## SnSSe [C2/m], +0.5% uniaxial strain along [010]
r2SCAN+rVV10 results
calculated band gap: 0.92 eV
expt.: SnSSe (alloy, P-3m1): band gap 1.59 eV (nanostructure, diffuse reflectance)

## SiS2-type BeBr2, -2.4% uniaxial strain along [001]
PBE+D3(BJ) results
static permittivity: 4.1

## CsScMo2O8 [P-3m1], -0.5% uniaxial strain along [1-100]
CHGNet 0.3.0 (machine-learned potential) results
energy relative to the unstrained cell: 0.088 meV/atom
uniaxial stress, positive in tension: -0.228 GPa

## W3Ag [P2/m]
rev-vdW-DF2 results
volume: 16.2 Å³ per atom

## HgIn [R-3m], +2.4% biaxial strain in the (0001) plane
r2SCAN+SOC results
remark: doubtful
energy relative to the unstrained cell: 1.533 meV/atom

## W2NbReS8 [P3m1]
rev-vdW-DF2 results
net moment: 0.01 μB per atom

## BAlAsSb [R3m]
LDA results
remark: doubtful: it includes the strain energy of another functional's geometry
energy of formation: 0.06 eV per atom

## low-temperature monoclinic CsH2PO4
PBE+D3(BJ) results
energy of formation: -1.86 eV per atom
expt.: CsH2PO4 (P21/m): formation enthalpy -374 kcal/mol (298 K)

## GeZrO4 [Cmmm]
LAK results
remark: doubtful: it includes the strain energy of another functional's geometry
energy relative to the P-4m2 structure: -176.0 meV/atom

## zinc-blende ZnSe [F-43m]
vdW-DF2 results
volume: 24.9 Å³ per atom
expt.: volume 22.55 Å³/atom (diffraction)

## KSr2AsI2 [P-6m2]
PET-OMAD-S (machine-learned potential) results
energy of formation: -1.44 eV per atom

## 3R-MoS2 [R3m], -1% biaxial strain in the (0001) plane
PBE+D3(BJ) results
lowest optical phonon at the zone centre (negative if imaginary): 288.6 cm⁻¹
mean electronic relative permittivity: 12.89
expt.: unstrained MoS2 (2H, P63/mmc): electronic permittivity 6.25 (along c, infrared reflectivity)

## Fe2PdNiB2 [Cm]
PET-OMat-S (machine-learned potential) results
remark: without LO-TO splitting
top optical phonon: 519 cm⁻¹

## ZnTeO4 [F-43m]
PBEsol results
mean electron mass: 0.28 electron masses

## corundum-type In2O3
PBEsol results
remark: doubtful: it includes the strain energy of another functional's geometry
energy of formation: -1.57 eV per atom
expt.: formation enthalpy -925.92 kJ/mol (α, 298 K)

## ordered W0.5Mo0.5S2, free-standing 2D crystal, +3% uniaxial strain in its plane, at right angles to a shortest lattice vector
PBEsol results
calculated smallest direct gap: 1.691 eV

## WO3 [Pm-3m], -1.2% uniaxial strain along [111]
r2SCAN results
energy relative to the unstrained cell: 1.313 meV/atom
uniaxial stress, positive in tension: -2.382 GPa

## Al4N3F3 [C2]
PBEsol results
calculated band gap: 2.96 eV

## wurtzite GaN [P6_3mc]
GFN1-xTB (tight binding) results
lowest optical phonon at the zone centre (negative if imaginary): 97.14 cm⁻¹

## BaCd2Sb2 [P-3m1], on the lattice of BaCd2As2
r2SCAN results
elastic constant C33: 108.0 GPa
elastic constant C44: 4.72 GPa
Poisson's ratio (Hill average): 0.419

## GeSiO4 [P-421m], on the lattice of SnSiO4
r2SCANh results
calculated band gap: 2.35 eV

## Cr2AlTaSe6 [R3]
MACE-MPA-0 (machine-learned potential) results
elastic constant C44: 41.71 GPa
Poisson's ratio (Hill average): 0.230
longitudinal speed of sound in a polycrystal: 4.277 km/s
transverse speed of sound in a polycrystal: 2.532 km/s
elastic Debye temperature: 302.6 K

## NbWMoSi6 [Fmm2], +2.4% biaxial strain in the (001) plane, other dimensions held
r2SCAN results
calculated band gap: 0.00 eV

## ScCu2GaO4 [P-3m1]
r2SCAN results
elastic constant C33: 450.2 GPa
elastic constant C44: 25.70 GPa
Poisson's ratio (Hill average): 0.347
longitudinal speed of sound in a polycrystal: 6.552 km/s
transverse speed of sound in a polycrystal: 3.173 km/s
elastic Debye temperature: 466.3 K

## BaSrZr2O6 [P4/mmm], at 3 GPa
LDA results
lattice constant a: 4.109 Å
lattice constant c: 8.217 Å
density: 6.025 g/cm³
mean distance to the nearest neighbour: 2.215 Å
shortest distance from Zr to its first shell of neighbours: 2.028 Å
longest distance from Zr to its first shell of neighbours: 2.081 Å

## ordered GaP0.5As0.5 [P3m1], +4.5% biaxial strain in the (0001) plane, other dimensions held
HSE06@PBE results
calculated smallest direct gap: 0.916 eV
expt.: GaP0.5As0.5 (alloy, F-43m): smallest direct gap 2.04 eV (polycrystal, 1e+17 carriers per cm³, 300 K, electroreflectance)

## 3C-SiC [F-43m]
SevenNet-l3i5 (machine-learned potential) results
energy relative to the R3m structure: -1.25 meV/atom

## hcp Cs
PET-OMAD-S (machine-learned potential) results
volume: 115.5 Å³ per atom
expt.: Cs (Im-3m): volume 110.45 Å³/atom (5 K, diffraction)

## CaSrCrBiSe6 [F-43m]
PBE results
density of states within about 0.2 eV of the Fermi level: 0.823 states/eV per atom
spin polarisation near the Fermi level: 44.96 %
largest spin moment on one atom: 2.564 μB

## HfZrSi4 [F222]
r2SCAN results
density of states within about 0.2 eV of the Fermi level: 0.294 states/eV per atom

## InAl3O6 [R3]
r2SCAN results
hole mass (harmonic mean over directions): 2.065 m_e

## ordered Si0.5Ge0.25Sn0.25 [Pmm2], +3% biaxial strain in the (001) plane
PBE results
volume: 25.8 Å³ per atom